Calculated properties

compound, space group, system, functional, remark, result, lab value
Ba2Al3, "P-1, No. 2", -, r²SCAN, -, density of electronic states g(E) within roughly 0.4 eV on either side of the Fermi level 0.553 states/eV per atom, -
Mg3Au2In, "P4/mmm, No. 123", -, PET-MAD-S 1.6 (machine-learned potential), -, Hill shear modulus 18.39 GPa; Young's modulus (Voigt–Reuss–Hill average) 50.31 GPa; single-crystal elastic constant C11 82.73 GPa; single-crystal elastic constant C12 57.05 GPa; single-crystal elastic constant C13 58.77 GPa; single-crystal elastic constant C33 64.62 GPa, -
LaY3Zr4O14, R-3m, -, SevenNet-0 (machine-learned potential), -, ΔHf -3.45 eV atom⁻¹, -
AcOBr, "P4/nmm, No. 129", -, PBEsol, -, V/N 22.5 Å^3/atom, volume = 22.62 Å³/atom (diffraction)
Zr3Ti3Ge2P, "P-62m, No. 189", "neutral germanium vacancy defect (VGe), calculated in a cell of 27 atoms", SOGGA11, -, density of electronic states g(E) within roughly 0.4 eV on either side of the Fermi level 0.647 states/eV per atom, -
YScCO, "C2/m, No. 12", -, HSE06, -, computed bandgap energy 1.09 eV, -
In4Ga12AsSe15, "P1, No. 1", -, r2SCAN+D3(BJ), -, computed largest energy gap near the Fermi level 0.749 eV; computed occupied-unoccupied gap 0.000 eV, -
SnSSe, "Pmc2_1, No. 26", -, r2SCAN+D3(BJ), -, length of lattice vector a 3.745 Å; unit-cell parameter b 6.470 Å; theoretical density 5.152 g/cc; nearest-neighbor distance averaged over all atoms 2.621 Å; mean separation ⟨d⟩ between selenium and its 3 closest neighbors 2.690 Å, -
Rb2NiSb2, -, "(100) surface slab, roughly 7 angstroms thick, using the ordered phase's crystallographic axes, outermost antimony atoms replaced by arsenic", HSE06, -, computed direct band gap 1.783 eV, -
NaAlSe2, C2/c, "(010) surface, 13.2 Å film", HSEsol, -, computed bandgap energy 3.66 eV, -
ordered ZrIn0.5Al0.5(100) slab, "I-4m2, No. 119", 8.3-Å-thick slab, r2SCAN+D3(BJ)-ATM, -, electron work function 3.80 eV, -
Ba2SbSnP(010) slab, "P2_1/m, No. 11", 6.9-Å-thick slab, HSEsol, -, computed direct band gap 1.246 eV, -
epsilon-Ti2N, P42/mnm, -, revTPSS, -, density of electronic states g(E) within roughly 0.4 eV on either side of the Fermi level 0.499 states/eV per atom, -
SnGe4S2Te3, "Cm, No. 8", "oxygen dopant on a sulfur site (OS) (3-fold site), 1/6 substitution", HSE06, "doubtful: the cells may differ in a second way, such as a distortion that only some of them made, so their differences needn't come from the stated change", computed largest energy gap near the Fermi level 1.102 eV; computed occupied-unoccupied gap 1.102 eV, -
Heusler ScCu2Al, -, "neutral copper on the aluminum site (CuAl), calculated in a cell of 32 atoms", WC, -, density of electronic states g(E) within roughly 0.4 eV on either side of the Fermi level 0.447 states/eV per atom, -
Rb3NiO2(100) slab, "P4_2/mnm, No. 136", 9.3-Å-thick slab, r²SCAN, -, density of electronic states g(E) within roughly 0.2 eV on either side of the Fermi level 0.465 states/eV per atom; maximum spin magnetic moment on a single atom 0.979 Bohr magnetons, -
Cd3SSeTe, Cc, "(010) surface, 11.3 Å film", HSE06, -, computed bandgap energy 2.01 eV, -
Ca3Sn(10-11) slab, "P6_3/mmc, No. 194", 8.2-Å-thick slab, r2SCAN+SOC, -, γ_surf 0.86 J/m², -
PtPd5GeSi2, "Amm2, No. 38", "zinc dopant on a palladium site (ZnPd) (site 3 of 3), 1/20 substitution", HSE12s, -, density of electronic states g(E) within roughly 0.4 eV on either side of the Fermi level 0.141 states/eV per atom, -
ordered GaAs0.6Sb0.4, "I-4m2, No. 119", -, HSE06, -, V/N 25.3 Å^3/atom, -
BaPt2As2, "I4/mmm, No. 139", "neutral barium vacancy defect (VBa), 30 atoms per supercell, pure elements as reference", HSE06, doubtful: it includes the strain energy of another functional's geometry, E_form 4.43 eV, -
K4PdAs2, R-3m, "(0001) surface, 9.2 Å film", r²SCAN, -, γ_surf 0.17 J/m², -
ordered Hg0.75Zn0.25S(010) slab, "Cm, No. 8", 6.1-Å-thick slab, HSE06, -, ionization energy 6.23 eV, -
Nb5Te4, "I4/m, No. 87", "tantalum dopant on a niobium site (TaNb) (12-fold site), 1/15 substitution", optPBE-vdW, -, density of electronic states g(E) within roughly 0.4 eV on either side of the Fermi level 0.659 states/eV per atom, -